{"compound": "CuGa2PS2", "space_group": "I-4m2", "system": "+1.5% uniaxial strain along [001]", "method": "LDA", "volume [Å³ per atom]": 18.6}
{"compound": "AgZnGa2", "space_group": "Cmcm", "method": "HISS", "volume [Å³ per atom]": 17.9}
{"compound": "LaPtAuIn2", "space_group": "P4/nmm, No. 129", "method": "PET-OMat-S (machine-learned potential)", "volume [Å³ per atom]": 23.9}
{"compound": "Ba2WO5", "space_group": "Pnma", "method": "r²SCAN", "volume [Å³ per atom]": 15.4}
{"compound": "2H-tantalum ditelluride", "space_group": "P63/mmc, No. 194", "experiment": "TaTe2 (C2/m): volume 26.32 Å³/atom (diffraction)", "method": "rVV10", "volume [Å³ per atom]": 28.6}
{"compound": "C14H10N4O4", "space_group": "P-1, No. 2", "system": "at 2 GPa", "experiment": "C14H10N4O4 (P-1) at ambient pressure: volume 10.53 Å³/atom (298 K, diffraction)", "method": "r2SCAN+D3(BJ)-ATM", "volume [Å³ per atom]": 9.1}
{"compound": "HgGaSbSe", "space_group": "R3m, No. 160", "method": "rSCAN", "volume [Å³ per atom]": 29.2}
{"compound": "Ti3PtS8", "space_group": "R-3m, No. 166", "system": "at 1.5 GPa", "method": "PET-MAD-S 1.6+D3(BJ) (machine-learned potential)", "volume [Å³ per atom]": 18.7}
{"compound": "Rh2Sn3Pb", "space_group": "Fmm2, No. 42", "method": "HSE12", "volume [Å³ per atom]": 19.9}
{"compound": "RbB2VO6", "space_group": "Pmn21, No. 31", "method": "PBE+U", "volume [Å³ per atom]": 14.4}
{"compound": "wolframite-type MgWO4", "space_group": "P2/c", "system": "-1% uniaxial strain along [010]", "experiment": "unstrained MgWO4 (P2/c): volume 11.00 Å³/atom (diffraction)", "method": "SCAN", "volume [Å³ per atom]": 10.8}
{"compound": "Ru3GaC", "space_group": "Pm-3m, No. 221", "method": "r²SCAN", "volume [Å³ per atom]": 12.8}
{"compound": "PtSeO4", "space_group": "Cmcm", "method": "HSE06", "volume [Å³ per atom]": 11.9}
{"compound": "Hf4Fe3Ir", "space_group": "P4/mmm, No. 123", "method": "r²SCAN", "volume [Å³ per atom]": 16.0}
{"compound": "Ag3ZrSe4", "space_group": "Fmm2, No. 42", "method": "PET-OMat-S (machine-learned potential)", "volume [Å³ per atom]": 27.9}
{"compound": "V8Nb", "space_group": "I4/mmm, No. 139", "method": "r²SCAN", "volume [Å³ per atom]": 13.9}
{"compound": "Hf2ZrSn2Se10", "space_group": "P-3m1", "system": "-1% biaxial strain in the (0001) plane", "method": "rev-vdW-DF2", "volume [Å³ per atom]": 25.2}
{"compound": "GaB4AsSb4", "space_group": "Cm, No. 8", "system": "-1.2% biaxial strain in the (001) plane", "method": "PET-OMAD-S (machine-learned potential)", "volume [Å³ per atom]": 18.3}
{"compound": "SrCaTi4O10", "space_group": "P1", "method": "HSE06", "volume [Å³ per atom]": 13.1}
{"compound": "L21 Ni2CuSn", "system": "+3% uniaxial strain along [110]", "experiment": "unstrained Ni2CuSn (Fm-3m): volume 13.05 Å³/atom (diffraction)", "method": "SOGGA11", "volume [Å³ per atom]": 14.3}
{"compound": "FeCo5Al4", "space_group": "P4/mmm, No. 123", "system": "at 15 GPa", "method": "PET-OMat-S (machine-learned potential)", "volume [Å³ per atom]": 10.8}
{"compound": "Ba2Lu2O5", "space_group": "P4/mmm, No. 123", "system": "at 20 GPa", "method": "HSE06", "volume [Å³ per atom]": 14.9}
{"compound": "UCo2Ni2In", "space_group": "P-4m2, No. 115", "method": "SevenNet-0 (machine-learned potential)", "volume [Å³ per atom]": 14.1}
{"compound": "LaCuO3", "space_group": "Pm-3m", "system": "at 8 GPa", "experiment": "LaCuO3 (P4/mmm) at ambient pressure: volume 11.59 Å³/atom (diffraction)", "method": "HSE12s", "volume [Å³ per atom]": 10.7}